DFT results

Compound; Symmetry; Case; Method; Average volume per atom [Å3/atom]; measured
Sr5MgO6; C2/m; (100)-plane biaxial strain: +3%; r2SCAN+D3(BJ)-ATM; 16.4; -
MgCrF6; R-3; -; r²SCAN; 12.0; volume = 12.29 Å³/atom (diffraction)
YPdIn; P-62m; -; HSE; 21.8; -
Sc4Se3STe2; C2; -; GGA-PBEsol; 25.4; -